Ga7Te10 [R32, #155], +2% biaxial strain in the (0001) plane by PBE → calculated E_gap 0.86 eV
TaW2Mo2C5 [P3m1], at 4.5 GPa by PBE → volumetric strain -1.253 %
W3Al [Pm-3n, #223] by PBEsol → cell volume per atom 15.2 Å³ per atom
Al2O3 [P-4m2] by PBEsol → calculated E_gap 0.17 eV [observed: Al2O3 (sapphire, R-3c): band gap = 8.86 eV (perpendicular orientation)]
MgZnTe2 [R3m, #160] by PET-OMAD-S (machine-learned potential) → cell volume per atom 30.6 Å³ per atom
BaCaHfTiO6 [I-4, #82], -1.5% biaxial strain in the (001) plane by LDA → out-of-plane strain ε⊥ for the (001) orientation 1.036 %
Pt2SSe3 [Cm, #8], -1.6% biaxial strain in the (100) plane by LDA → energy difference ΔE with respect to the unstrained lattice 5.408 meV per atom, direction-averaged in-plane stress σip (positive for tension) -2.874 GPa
rutile GeO2 [P42/mnm, #136], +1.6% uniaxial strain along [100], other dimensions held by GW (G0W0@PBE) → calculated E_gap 2.86 eV [observed: unstrained GeO2 (rutile, P42/mnm): band gap = 4.68 eV]
CsKAgScCl6 [P4/nmm] by PBEsol → ΔEf -1.81 eV atom⁻¹
Zr2Se3Te, ultrathin sheet by vdW-DF2 → average DOS within approximately ±0.2 eV of the Fermi level 0.178 states/eV per atom
Nb2CN [Imm2, #44] by r2SCAN → average DOS within approximately ±0.2 eV of the Fermi level 0.500 states/eV per atom, mean Fermi velocity ⟨vF⟩ 3.516 10⁵ m/s
TiAl2 [Cmmm, #65], -2.4% biaxial strain in the (001) plane by PBE → average DOS within approximately ±0.2 eV of the Fermi level 0.417 states/eV per atom, energy difference ΔE with respect to the unstrained lattice 12.95 meV per atom, direction-averaged in-plane stress σip (positive for tension) -5.667 GPa
IrRhPd2 [C2/m, #12], -1% uniaxial strain along [001] by PBEsol → cell volume per atom 14.0 Å³ per atom
hcp Al [P63/mmc, #194] by PBE → cell volume per atom 16.6 Å³ per atom [observed: Al (Fm-3m): volume = 16.60 Å³/atom (diffraction)]
V2Ni [Fm-3m, #225], at 6 GPa by PBE → cell parameter a 5.521 Å, mass per unit volume 6.339 g/cm3, average nearest-neighbour interatomic distance 2.390 Å, smallest first-neighbour distance of vanadium 2.390 Å, longest V–X distance (X = first-shell neighbor) 2.390 Å, volumetric strain -3.485 %
RuPd2Co3Si3 [Amm2] by PET-OMat-S (machine-learned potential) → cell volume per atom 12.5 Å³ per atom